1. CuBiO3, (100) film, about 10 Å thick (on the ordered crystal's own axes), with As for the outermost Bi: HSE12 calculated minimum direct band gap 0.353 eV
2. As2 Au1 Cs3 K2, (11-20) slab, ~9 Å thick, indexed on the ordered crystal's axes: rev-vdW-DF2 (remark: doubtful: the gap is so narrow that the bands may be crossed or inverted) calculated minimum direct band gap 0.133 eV
3. Cd1 Hg1 Mg2 Se4 in Cm, (010) face, 6.4 Å thick film: HISS+SOC calculated minimum direct band gap 2.949 eV
4. Cd3 Mg2 S1 Se4 in R3m, (11-20) face, 6.3 Å thick film: DFT (LDA) calculated minimum direct band gap 2.024 eV
5. In1 S2 Sc1 in R-3m, (11-20) face, 3.7 Å thick film: hybrid DFT (HSE06) calculated minimum direct band gap 2.938 eV
6. Al1 Ga4 P4 Sb1 in Cm, (010) face, 7.9 Å thick film: DFT (r2SCAN) calculated minimum direct band gap 1.561 eV
7. Cu1 Ir1 S2 in P2/m, (100) face, 5.9 Å thick film: hybrid DFT (HSE06) calculated minimum direct band gap 1.577 eV
8. AgGaO2 in Pna21, (010) surface, 7.1 Å film: EV93 calculated minimum direct band gap 1.084 eV [experimental value: bulk AgGaO2 (Pna21): band gap = 2.2 eV (powder)]
9. K1 Na1 Rb1 Sb1 in P-3m1, (10-10) face, 9.7 Å thick film: HISS calculated minimum direct band gap 0.482 eV
10. Na2ThF6 in P321, (10-10) surface, 15.6 Å film: DFT (PBEsol) calculated minimum direct band gap 6.649 eV
11. Pt3 Se4 Te2 in Cm, ultrathin sheet, 1 layer thick: HISS+SOC calculated minimum direct band gap 1.650 eV
12. In1 O3 Si1 in P-31m, (11-20) face, 4.8 Å thick film: hybrid DFT (HSE06) calculated minimum direct band gap 3.855 eV
13. Pb6 Se5 Te1 in P-3m1, (10-10) face, 11.3 Å thick film: hybrid DFT (HSE06) calculated minimum direct band gap 1.231 eV
14. Cd1 Cl2 O2 Pb2 in C2/m, ultrathin sheet, 2-layer stack: TM calculated minimum direct band gap 2.669 eV
15. Ir1 P1 Te1 in P2_1/c: hybrid DFT (HSE06) calculated minimum direct band gap 1.685 eV, harmonic mean of the directional hole effective masses 0.329 m0
16. Cd6 S1 Se5 in P31m, (10-10) face, 19.2 Å thick film: HSE12s calculated minimum direct band gap 2.072 eV